DFT-PBEsol run on Ta5NbSi4 (space group P4/m) finished: volume = 16 Å³ per atom
PET-OMAD-S (machine-learned potential) run on LaGaAl3 (space group I4mm) finished: volume = 20 Å³ per atom
MACE-MPA-0 (machine-learned potential) run on Cs2AgAuBr6 (space group I4/mmm) finished: volume = 37 Å³ per atom
MACE-MPA-0 (machine-learned potential) run on YZn2Al2 (space group Fmmm) finished: volume = 19 Å³ per atom
DFT-r2SCAN run on BiSb3SeTe5 (space group Imm2) finished: volume = 32 Å³ per atom
PET-OMAD-S (machine-learned potential) run on Zr6SiGe5 (space group C2) finished: volume = 18 Å³ per atom
MS1 run on MgSe (space group Cm) finished: volume = 27 Å³ per atom
PET-OMat-S (machine-learned potential) run on Y3Co2 (space group P-3m1) finished: volume = 22 Å³ per atom [lab value: Y3Co2 (Pnnm): volume = 22.86 Å³/atom (diffraction)]
SevenNet-0 (machine-learned potential) run on MoRh4Pt4 (space group I4/mmm) finished: volume = 15 Å³ per atom
r2SCAN+D3(BJ) run on HfZr2S2TeSe3 (space group Cm) finished: volume = 26 Å³ per atom
DFT-PBEsol run on Pt2PTe3 (space group P-3m1) finished: volume = 22 Å³ per atom
PET-OMat-S (machine-learned potential) run on Sc4Ir2Zn (space group C2/m) finished: volume = 19 Å³ per atom